First-principles data

- cubic perovskite BaTiO3, (111)-plane biaxial strain: -3%, cell clamped out of plane: PBEsol calculated E_gap 1.77 eV; vs experiment: unstrained BaTiO3 (Pm-3m): band gap 3.41 eV (thermal gap from high-temperature equilibrium conductivity (above 600 C), conductivity minimum vs PO2)
- orthorhombic ZnSiN2 (Pna21): PBE+D3(BJ) direction-averaged hole mass m_h (harmonic mean) 1.199 mₑ
- hcp Mg: PBE mean Fermi velocity ⟨v_F⟩ 9.967 10⁵ m/s, G_VRH 19.11 GPa, VRH-averaged elastic modulus E 48.84 GPa, elastic constant C11 63.12 GPa, elastic constant C12 26.29 GPa, elastic constant C13 21.26 GPa; vs experiment: shear modulus 17.3 GPa (A3, 298 K), Young's modulus 44.8 GPa (cast), C11 59.4 GPa (hcp, single crystal, 300 K), C12 26.2 GPa (experimental value quoted from the AIP Handbook), C13 21.7 GPa (experimental value quoted from the AIP Handbook)
- CoTi (Pm-3m), cell parameters taken from CoFe: PBEsol largest on-site spin moment 0.000 μ_B
- Sc2PbHfO6 (P4/mmm): SevenNet-0 (machine-learned potential) formation energy -2.54 eV atom⁻¹
- AgAuB2C2 (P-3m1): r²SCAN+rVV10 density of electronic states g(E) within roughly 0.2 eV on either side of the Fermi level 0.209 states/eV per atom
- GaAl2N3 (Cm), +2.4% (001) biaxial strain: PBE largest Ga–ligand distance in the first coordination shell 2.005 Å, strain component in the direction normal to (001) -1.665 %
- GdCl3 (P63/m), +2% uniaxial deformation along [0001]: PBEsol avg. transverse strain ε_T -0.994 %
- InGaAlSb3 (Imm2), -0.5% uniaxial strain along [001]: PBE+D3 strain energy 0.122 meV/atom, uniaxial normal stress (compression negative) -0.237 GPa
- Co (Fm-3m): PBE total magnetic moment per atom 1.67 μ_B/atom; vs experiment: saturation moment per atom 1.7 μB (fcc, bulk phase value)
- GeCO4 (F-43m): SevenNet-l3i5+D3(BJ) (machine-learned potential) longitudinal sound speed in the polycrystalline material 8.403 km/s, polycrystalline shear wave velocity 2.853 km/s, Debye temperature (elastic) 390.3 K
- InPS4 (I-4), +1% biaxial strain in the (001) plane: PBE strain energy 0.202 meV/atom, average in-plane stress (tensile positive) 0.167 GPa
- Sc4Al3N7 (R3m): PBEsol formation energy -1.72 eV atom⁻¹
- CdZnSe2 (P3m1), +1% (0001) biaxial strain: B3PW91 calculated minimum vertical band gap 1.919 eV; vs experiment: unstrained CdZnSe2 (alloy, F-43m): band gap 2.1 eV (experimental value quoted from Adachi's 2009 compilation)
- KLiSe (P4/nmm), +0.8% uniaxial deformation along [100]: PBE+D4 (remark: without LO-TO splitting) highest-frequency Γ mode without LO–TO splitting 367 1/cm
- CaI2, sheet: r²SCAN valence band maximum below the vacuum level 7.00 eV